First-principles data

## NbVB2 (space group Amm2)
MACE-MPA-0 (machine-learned potential) results
volume per atom: 10 Å^3/atom

## In5Ga2P3As4 (space group R3m)
HSE results
volume per atom: 26 Å^3/atom

## CuSe2O5 (space group C2/c)
rVV10 results
remark: not the ground state
volume per atom: 14 Å^3/atom
experiment: volume 13.97 Å³/atom (292 K, diffraction)

## Nb6IrNi (space group Pm-3)
HSE results
volume per atom: 16 Å^3/atom

## LaScNi2Al2 (space group P-3m1)
SCAN results
volume per atom: 19 Å^3/atom

## Zr2S3Se (space group Pm)
rVV10 results
volume per atom: 24 Å^3/atom

## ScAg2Zn3 (space group P6/mmm)
HSE results
volume per atom: 17 Å^3/atom

## Mo2C (space group P-3m1)
PET-MAD-S 1.6 (machine-learned potential) results
volume per atom: 13 Å^3/atom

## BaSr3Te4 (space group Pm-3m)
PBEsol+D3 results
volume per atom: 37 Å^3/atom

## BaTiN2 (space group I-42d)
GGA-PBEsol results
volume per atom: 17 Å^3/atom

## TiAs2O6F2 (space group P-3m1)
SevenNet-0+D3(BJ) (machine-learned potential) results
volume per atom: 15 Å^3/atom

## TiO2 (space group I4/mmm)
vdW-DF2 results
volume per atom: 26 Å^3/atom
experiment: TiO2 (P42/mnm): volume 10.40 Å³/atom (diffraction)

## Mg3Rh3In (space group R-3m)
GGA-PBEsol results
volume per atom: 17 Å^3/atom

## SiP (space group R-3m), at 4.5 GPa
optPBE-vdW results
volume per atom: 19 Å^3/atom
experiment: SiP (Cmc21) at ambient pressure: volume 20.64 Å³/atom (293 K, diffraction)

## Zr2InAl (space group P4/mmm)
HSE results
volume per atom: 20 Å^3/atom

## Hf2TiSnC4 (space group P3m1)
GGA-PBEsol results
volume per atom: 15 Å^3/atom

## YMnFeSi2 (space group I-4m2)
HSE results
remark: doubtful
volume per atom: 17 Å^3/atom

## TlInTe2 (space group I-4m2)
PET-OMat-S (machine-learned potential) results
volume per atom: 37 Å^3/atom
experiment: TlInTe2 (I4/mcm): volume 32.28 Å³/atom (diffraction)

## A15 Nb3Ir
MACE-MPA-0 (machine-learned potential) results
volume per atom: 17 Å^3/atom
experiment: volume 16.89 Å³/atom (diffraction)

## Sc3SnO (space group Pm-3m)
SCAN results
volume per atom: 17 Å^3/atom

## In3Al2P3As2 (space group Imm2), -1% biaxial strain in the (001) plane
WC results
volume per atom: 25 Å^3/atom

## PbZn4S4Te (space group R3m)
r²SCAN results
volume per atom: 24 Å^3/atom

## In2Al2AsSb3 (space group P-4m2)
MS1 results
volume per atom: 31 Å^3/atom

## CdZn3S2Se2 (space group R3m)
AM05+U results
volume per atom: 22 Å^3/atom

## PtPdNi2 (space group Cmmm)
EAM (force field) results
volume per atom: 13 Å^3/atom

## TiTa (space group Imma)
r²SCAN results
volume per atom: 18 Å^3/atom

## MgZnO2 (space group P-6m2), at 1.5 GPa
rigid-ion Morse (force field) results
volume per atom: 11 Å^3/atom

## MgSnN2 (space group P3m1)
LDA results
volume per atom: 14 Å^3/atom

## AgHg2GaTe4 (space group I-42m)
HSE results
volume per atom: 33 Å^3/atom

## Hf3ZrGe4Sb4 (space group I4mm), at 1 GPa
GGA-PBEsol results
volume per atom: 20 Å^3/atom

## AlGaSe5 (space group I-4), at 1 GPa
r²SCAN+D3(BJ)-ATM results
volume per atom: 24 Å^3/atom

## AlNbO4 (space group Cmmm), -1.5% uniaxial strain along [100]
SCAN+rVV10 results
volume per atom: 10 Å^3/atom